Computed values

[HSE06] NaTl2AlF6 (Fm-3m), (110) surface, 8.8 Å film: calculated band gap = 5.09 eV
[PET-OMAD-S (machine-learned potential)] AuCu2GeTe4 (I-42m, #121), sulfur dopant on a tellurium site, 1 out of 16: substitution energy = -0.33 eV
[HISS] TiNb2TaCo4Si4 (Pmm2, #25) (remark: doubtful: it includes the strain energy of another functional's geometry): energy of mixing from Ti3TaCo4Si4 and Nb3TaCo4Si4 in the Pmm2 structure = 271.7 meV/atom
[r2SCAN+D3(BJ)] Cu2TeBr6 (R-3), sheet, 1 layer: cleavage energy = 0.25 J/m2
[HSE06] L12 PdCu3 (Pm-3m, #221), zirconium dopant on a palladium site, 1 out of 8: substitution energy = 1.02 eV
[TASK] InGa2AsSb2 (Imm2), (100) surface, 8.6 Å film: calculated smallest direct gap = 1.552 eV
[r2SCAN] VCo3 (P63/mmc): density of states within about 0.4 eV of the Fermi level = 0.814 states/eV per atom
[HSE06] Ba3SrV2O8 (Amm2, #38): net moment = 0.14 μB/atom
[PBEsol] rhombohedral KNbO3 (R3m, #160), radium dopant on a potassium site, 1 out of 7: substitution energy = -1.71 eV
[DD-r2SCANH] zircon-type LuVO4, silver dopant on a lutetium site, 1 out of 6: calculated widest gap near the Fermi level = 2.432 eV, calculated gap between filled and empty levels = 0.000 eV, net spin moment of the cell = 2 μB, largest spin moment on one atom = 0.683 μB; vs lab value: undoped LuVO4 (I41/amd): band gap 3.76 eV (optical absorption)
[rVV10] WMoSTe3 (Pm, #6), iodine dopant on a tellurium site (site 3 of 6), 1 out of 12: density of states within about 0.4 eV of the Fermi level = 0.370 states/eV per atom
[optB88-vdW] LaYNiCu (F-43m): density of states within about 0.2 eV of the Fermi level = 0.796 states/eV per atom, mean Fermi velocity = 3.855 10⁵ m/s
[PBEsol] Mo6GaSi (Pm-3, #200), niobium dopant on a molybdenum site, 1 out of 24: substitution energy = -0.27 eV
[WC] Cs2PtCl2Br2 (Pmm2, #25), neutral platinum antisite on the bromine site, 28 atoms/cell: net spin moment of the cell = 1 μB, largest spin moment on one atom = 0.652 μB
[r2SCAN] Mg5Au3 (I4/mcm, #140): density of states within about 0.4 eV of the Fermi level = 0.254 states/eV per atom
[HSEsol] BaGa (11-20) (P63/mmc, #194), 14.0-Å-thick slab (remark: doubtful: it includes the strain energy of another functional's geometry): surface energy = 0.59 J/m2
[PBEsol] TaNbC (11-20) (P3m1, #156), 6.2-Å-thick slab: work function = 3.55 eV
[LDA] Ca3CoIn3Sn2 (P-62m, #189), neutral tin antisite on the calcium site, 27 atoms/cell: density of states within about 0.4 eV of the Fermi level = 0.437 states/eV per atom
[rVV10] PdSnSe2 (11-20) (R-3m, #166), 7.9-Å-thick slab: density of states within about 0.2 eV of the Fermi level = 0.609 states/eV per atom
[PET-OMat-S (machine-learned potential)] Hf2Zr3Se7Te3 (Cm, #8), isolated sheet, 1-layer (remark: doubtful: it includes the strain energy of another functional's geometry): energy of formation = -1.20 eV/atom
[SevenNet-0 (machine-learned potential)] LaCu2GaSn (1 0 0) (P4/nmm, #129), 8.7-Å-thick slab (remark: doubtful: the cells may differ in a second way, such as a distortion that only some of them made, so their differences needn't come from the stated change): surface energy = 0.84 J/m2
[r2SCAN] BaAg2F8 (I422): lattice constant a = 5.654 Å, lattice constant c = 12.14 Å
[r2SCAN] NbW (0 1 0) (Cmmm, #65), 4.5-Å-thick slab: density of states within about 0.2 eV of the Fermi level = 1.154 states/eV per atom
[PET-OMat-S (machine-learned potential)] YMnC2 (11-20) (P63/mmc, #194), 6.7-Å-thick slab: surface energy = 1.64 J/m2